{"compound": "NaHfOsH6", "space_group": "F-43m", "method": "r2SCAN", "mean atomic volume [Å^3/atom]": 8.5}
{"compound": "YCuS2", "space_group": "P3m1", "method": "HSE06", "computed band gap Eg [eV]": 2.35}
{"compound": "D024 TiPd3", "method": "r2SCAN", "formation enthalpy [eV atom⁻¹]": -0.66, "measured": "formation enthalpy = -260 kJ/mol"}
{"compound": "Li2AuSb", "space_group": "R3m", "method": "HSE06", "computed band gap Eg [eV]": 0.00}
{"compound": "TlCrGeS4", "space_group": "Pm", "method": "r2SCAN", "m*_DOS,e [mₑ]": 1.06, "lightest principal electron mass [mₑ]": 0.61, "maximum directional electron effective mass [mₑ]": 2.48, "vertical energy gap from the conduction band edge to the next band up [eV]": 1.27, "DOS effective mass md* for holes [mₑ]": 3.38, "minimum eigenvalue of the hole effective-mass tensor [mₑ]": 1.09}
{"compound": "Zr4Nb5MoAl2", "space_group": "Amm2", "method": "r2SCAN", "remark": "the magnetic order is undecided", "maximum atomic magnetic moment μ_max [Bohr magnetons]": 0.08, "μ_0M_s [T]": 0.03, "modulus of the electron spin polarization P(EF) [%]": 2, "FM stabilisation energy against the most favourable competing order [meV per magnetic atom]": 0.0}
{"compound": "NbS2ICl", "space_group": "P-1", "method": "r2SCAN", "r2SCAN electronic dielectric constant": 5.64}
{"compound": "Na2Cd2TeO6", "space_group": "C2/m", "method": "r²SCAN+rVV10", "magnetic moment [Bohr magnetons per atom]": 0.00}
{"compound": "Sr3GeSe3S", "space_group": "R3m", "method": "r²SCAN+rVV10", "formation enthalpy [eV atom⁻¹]": -1.85}
{"compound": "TlSr(CO3)F", "space_group": "P-6m2", "method": "r2SCAN", "formation enthalpy [eV atom⁻¹]": -2.28}
{"compound": "Lu4TcTe2", "space_group": "I4/mcm", "method": "r²SCAN+rVV10, from the Fermi surface", "mean plasma energy ħω_p [eV]": 1.98}
{"compound": "HgTl2Sb", "space_group": "P4/nmm", "method": "r2SCAN", "magnetic moment [Bohr magnetons per atom]": 0.00}
{"compound": "SrCdBi2", "space_group": "I4/mmm", "method": "PBE", "mean atomic volume [Å^3/atom]": 32.0}
{"compound": "BaPbF4", "space_group": "R-3m", "method": "HSE06", "mean atomic volume [Å^3/atom]": 18.7}
{"compound": "LaIn2I5", "space_group": "P21/m", "method": "r²SCAN+rVV10", "remark": "or more", "maximum directional electron effective mass [mₑ]": 50}
{"compound": "ThPtCd", "space_group": "Pnma", "method": "r2SCAN", "density ρ [g cm⁻³]": 12.92, "formation energy with respect to competing phases [meV/atom]": 3, "cohesive energy [eV atom⁻¹]": 5.15, "N(EF) [per eV per atom]": 0.54}